1. Sr3Sc2Cu2O5Se2 in I4/mmm: MACE-MPA-0 (machine-learned potential) V/N 16.3 Å3/atom
2. Sn2HfS3Se3 in P3m1, no. 156: r²SCAN+D3(BJ) V/N 24.3 Å3/atom
3. Ru2CrV in P4/mmm, no. 123: BLYP V/N 14.1 Å3/atom
4. SrNaP in F-43m, no. 216: PBEsol V/N 28.3 Å3/atom
5. PdTa5 in P4/mmm, no. 123: PET-OMat-S (machine-learned potential) V/N 17.8 Å3/atom
6. AlBP2 in P3m1, no. 156, +0.5% uniaxial strain along [1-100]: PBEsol V/N 15.8 Å3/atom
7. MnVCs2F6 in Fm-3m, no. 225: LAK V/N 16.1 Å3/atom
8. La4O in Pm-3m, -0.8% biaxial strain in the (110) plane: r²SCAN+D4 V/N 27.5 Å3/atom
9. NaSbSe2 in R-3m, no. 166, +1.5% biaxial strain in the (11-20) plane: MS0 V/N 26.3 Å3/atom
10. GaNiPd2 in P4/mmm, no. 123: r²SCAN V/N 13.5 Å3/atom
11. AuCuF4 in C2/m, no. 12: LDA V/N 12.4 Å3/atom
12. AlCuNiTi in F-43m, no. 216: rMS-RPBEl V/N 13.1 Å3/atom
13. InGaRbCsO4 in P2/m, no. 10: SevenNet-0 (machine-learned potential) V/N 15.9 Å3/atom
14. CaBeSSe in P3m1, no. 156: MACE-MPA-0 (machine-learned potential) V/N 24.0 Å3/atom
15. ZrLa2N3 in P-3m1, no. 164: BLYP V/N 16.5 Å3/atom
16. Al3MoHf2 in R-3m, no. 166: r²SCAN V/N 17.4 Å3/atom
17. ReVS3Se in P3m1: LDA V/N 16.2 Å3/atom
18. Nb2B in R3m, no. 160: PBEsol V/N 13.9 Å3/atom
19. B4P2AsSb in R3m, at 6 GPa: OFR2 V/N 13.2 Å3/atom
20. Sc2Te3 in R-3c, no. 167: LDA V/N 28.1 Å3/atom [lab value: Sc2Te3 (Fddd): volume 29.41 Å³/atom (298 K, diffraction)]
21. ZnHf3 in P4/mmm, no. 123: HSE06 V/N 20.6 Å3/atom
22. ZrCaP2O8 in P-3m1, no. 164: SCAN V/N 13.1 Å3/atom
23. BiScS in P4/nmm, no. 129: r²SCAN V/N 23.7 Å3/atom
24. NbCo2Cu in Fm-3m, -0.75% biaxial strain in the (001) plane: r²SCAN V/N 12.2 Å3/atom